Simulation summary

formula & space group & case & experiment & theory & calculated energy gap [eV] \\
\hline
Janus SnSSe & No. 156 & - & SnSSe (alloy, P-3m1): band gap 1.59 eV (nanostructure, diffuse reflectance) & PBEsol+D3(BJ)+SOC & 0.60 \\
Li3 N1 (10$\bar{1}$0) surface & No. 191 & slab thickness = 9.4 Å & bulk Li3 N1 (P6/mmm): band gap 2.2 eV (300 K) & HSE06@PBE & 1.86 \\
S4 Sn1 Zr1 & No. 10 & isolated sheet, 3-layer-thick film & - & PBE+D3(BJ) & 0.16 \\
C9 Ge1 Si5 Sn3 & No. 157 & - & - & LDA & 0.91 \\
ilmenite-type MgSnO3 & R-3 & (0001) surface, 18.8 Å film & MgSnO3 (phase not stated): optical gap 3.38 eV (film, direct allowed, spray-deposited from 1:1 Mg:Sn solution, annealed at 500 C, Tauc plot) & HSE06@PBE & 4.54 \\
Al2 C1 S1 (11$\bar{2}$0) surface & No. 160 & slab thickness = 6.9 Å & - & HSE06@PBE & 1.99 \\
1T-TaSe$_{2}$ & No. 164 & isolated sheet, 4-layer-thick film & bulk TaSe2 (P63/mmc): band gap 0 eV (a metal, no gap) & LDA & 0.00 \\
As1 Ba1 Fe2 P1 & No. 107 & - & - & revPBE & 0.00 \\